formula & space group & system & method & remark & result & experiment \\
\hline
sodium iron fluoride NaFeF3 & Cmcm & - & DFT-PBEsol & - & E_form -2.21 eV atom⁻¹ & - \\
ordered Mg0.25Cd0.25Zn0.5O & Amm2 & - & HSE06@PBE & - & computed minimum direct energy gap 2.235 eV & - \\
cubic perovskite MgNaF3 & - & - & PBE+D3(BJ) & - & computed minimum direct energy gap 6.514 eV & - \\
RbCr2O6 & Fd-3m & - & DFT-PBE & - & density of electronic states g(E) within roughly 0.4 eV on either side of the Fermi level 0.427 states/eV per atom; spin polarisation of the electronic states near the Fermi level 68.52 %; highest spin moment of any atom 0.519 μ_B & - \\
barium titanium vanadium oxide Ba2TiVO6 & P4/mmm & uniaxial strain ε = +2% along [001] & DFT-r2SCAN & - & total magnetic moment per atom 0.10 Bohr magnetons per atom & - \\
lanthanum titanium vanadium oxide La2TiVO6 & Fm-3m & - & DFT-PBEsol & - & density of electronic states g(E) within roughly 0.2 eV on either side of the Fermi level 0.416 states/eV per atom; spin polarisation of the electronic states near the Fermi level 24.26 %; highest spin moment of any atom 0.918 μ_B & - \\
barium strontium ruthenium oxide BaSrRuO4 & I4mm & - & DFT-PBE & doubtful & highest spin moment of any atom 0.432 μ_B & - \\
AlN & P63/mmc & at 1.5 GPa & WC & - & orientationally averaged effective hole mass (harmonic average) 1.795 m_e & - \\
lanthanum yttrium aluminum oxide La2YAl3O9 & Cmmm & - & AM05 & - & electron effective mass m* 0.53 m_e & - \\
RhSr4SbO8 & C2/m & - & MACE-MPA-0 (machine-learned potential) & - & wavenumber of the lowest-lying optical phonon at the Brillouin zone centre (negative if imaginary) 73.93 1/cm & - \\
indium gallium sulfide InGaS3 & R32 & under biaxial strain of +0.8% in the (0001) plane & DFT-PBEsol & - & mean atomic volume 20.1 Å^3/atom & - \\
potassium lithium telluride KLiTe & P4/nmm & - & DFT-PBE & - & mean atomic volume 30.3 Å^3/atom & volume 30.12 Å³/atom (diffraction) \\